Mg3HgS4 in #215 by PBEsol => volume 23.2 Å³/atom
W2Nb4C5Si in #156 by r2SCAN => volume 11.9 Å³/atom
CaSnTeO6 in #149 by PBEsol => bulk modulus 101 GPa
Rh2CuAl3 in #123 by PET-OMAD-S (machine-learned potential) => elastic constant C44 107.2 GPa, Poisson's ratio (Hill average) 0.302, longitudinal speed of sound in a polycrystal 5.945 km/s, transverse speed of sound in a polycrystal 3.165 km/s, elastic Debye temperature 447.4 K
Mo4Al3 in #139 by rSCAN => density of states within about 0.2 eV of the Fermi level 0.573 states/eV per atom
Ag3AsO4 in P-43n by TPSS => volume 14.7 Å³/atom [measured: volume 14.31 Å³/atom (diffraction)]
BaCu2AsP in #107 by SOGGA => formation energy -0.56 eV/atom
CsAlS2 in Ama2 by EV93 => mean electronic relative permittivity 2.986, long-wavelength refractive index (mean over directions) 1.728
LaAuTe in P4/nmm by HISS => volume 29.2 Å³/atom
Ba2BiSbO6 in C2/m by HSE06 => highest zone-centre vibration of the computed cell 699.9 cm⁻¹, energy of mixing from BaBiO3 and BaSbO3 in the P-1 structure -142.7 meV/atom
In2GaTe3 in #164 by vdW-DF2 => lowest optical phonon at the zone centre (negative if imaginary) 24.95 cm⁻¹
Al7NAs6 in #146 by AK13 => hole mass (harmonic mean over directions) 0.685 m_e
D03 Fe3Al, biaxial ε_∥ = -1%, (001) plane by WC => magnetic moment 1.55 μB/atom [measured: unstrained Fe3Al (Fm-3m): saturation moment per atom 1.3 μB]
Cd5S4Se in Imm2 by PET-OMat-S (machine-learned potential) => volume 26.9 Å³/atom
C15 TiCo2 in #227, biaxial ε_∥ = +2%, (110) plane by HSE06 => lowest optical phonon at the zone centre (negative if imaginary) -110.0 cm⁻¹
Ta2BeNb3 in R-3m by LAK (remark: doubtful: it includes the strain energy of another functional's geometry) => formation energy 0.21 eV/atom